With r2SCAN, we obtain for Al_Zn in Cu4 Zn3 (R3̄) (1/12 substitution) a lattice constant a of 10.90 Å, a lattice constant c of 5.026 Å, a mean distance from the doped site to its 8 nearest neighbours of 2.531 Å and a change in volume per atom of 0.232 %. Calculations on AlB2-type tantalum diboride with r2SCAN yield a lattice constant a of 3.091 Å, a lattice constant c of 3.304 Å, a density of 12.30 g/cm³, a mean distance to the nearest neighbour of 2.000 Å and a shortest distance between two atoms of 1.785 Å. In the lab, it shows a = 3.078 Å (hexagonal) and a density of 12.6 g/cm³ (AlB2 type, X-ray density). With r2SCAN, we obtain for Au1 Cu4 Hf1 (F4̄3m) a lattice constant a of 6.886 Å, a density of 12.81 g/cm³, a mean distance to the nearest neighbour of 2.573 Å and a mean distance from Au to its 16 nearest neighbours of 2.886 Å. With r2SCAN, we obtain for orthorhombic lanthanum titanium trioxide (Pnma) a lattice constant a of 5.602 Å, a lattice constant b of 7.893 Å and a lattice constant c of 5.556 Å. Experiment gives it a = 5.644, b = 5.588, c = 7.901 Å (orthorhombic perovskite, GdFeO3-type, 8 K, Pbnm setting, high-resolution neutron powder diffraction, on the paper's own axes). With r2SCAN, we obtain for Na_Bi (site 2 of 2) in rhombohedral barium bismuthate (1/8 substitution) a lattice constant a of 6.120 Å, a lattice constant c of 14.87 Å, a mean distance from the doped site to its 6 nearest neighbours of 2.291 Å and a change in volume per atom of -3.047 %. Calculations on CuAl₂O₄ (copper aluminate) (Fd3̄m) with r2SCAN yield a lattice constant a of 8.071 Å. In experiments on it, a = 8.074 Å (spinel). Calculations on Ge4 Si7 Sn3 (Cm) with r2SCAN yield a lattice constant a of 17.73 Å, a lattice constant b of 4.061 Å and a lattice constant c of 9.946 Å. With PBEsol, we obtain for ordered InP₀.₆As₀.₄ (C2/m) a lattice constant a of 6.742 Å, a lattice constant b of 3.899 Å and a lattice constant c of 16.32 Å. Calculations on Se1 Zr2 (P6₃/mmc) with r2SCAN yield a lattice constant a of 3.510 Å and a lattice constant c of 12.34 Å. With r2SCAN, we obtain for P substituting for Se in Rb2Cd2OSe2 (C2/m) (1 in 8) a lattice constant a of 13.28 Å, a lattice constant b of 4.328 Å, a lattice constant c of 7.832 Å, a mean distance from the doped site to its 3 nearest neighbours of 2.568 Å and a change in volume per atom of 0.074 %. With HSE06+D3, we obtain for Mo2 O11 Ta1 V1 (R3m) a lattice constant a of 5.501 Å, a lattice constant c of 25.25 Å, a density of 4.515 g/cm³, a mean distance to the nearest neighbour of 1.757 Å and a mean spacing of the layers of 8.418 Å. With PBEsol, we obtain for Gd2 Ge3 Zn6 (P6̄2m) a lattice constant a of 7.493 Å and a lattice constant c of 3.982 Å. Measurements on it find a = 7.594, c = 4.029 Å (diffraction). Calculations on Hg_In (4-fold site) in a sheet of ZnIn₂S₄ (zinc indium sulfide) (1/8 substitution) with r2SCAN yield a lattice constant a of 3.856 Å, a height between the outermost atoms of 9.530 Å, a mean distance from the doped site to its 4 nearest neighbours of 2.530 Å and a change in area per atom of -1.507 %. Calculations on Sr2CaAl9 (R-3m) with r2SCAN yield a lattice constant a of 5.747 Å and a lattice constant c of 27.07 Å. Calculations on BeO₂ (beryllium peroxide) (Pa3̄) with HSE06 yield a lattice constant a of 4.263 Å, a density of 3.515 g/cm³, a mean distance to the nearest neighbour of 1.562 Å and a mean distance from O to its nearest neighbour of 1.436 Å. Calculations on RuCo5Al6 (Cmmm) with r2SCAN yield a lattice constant a of 4.034 Å, a lattice constant b of 12.11 Å and a lattice constant c of 5.714 Å.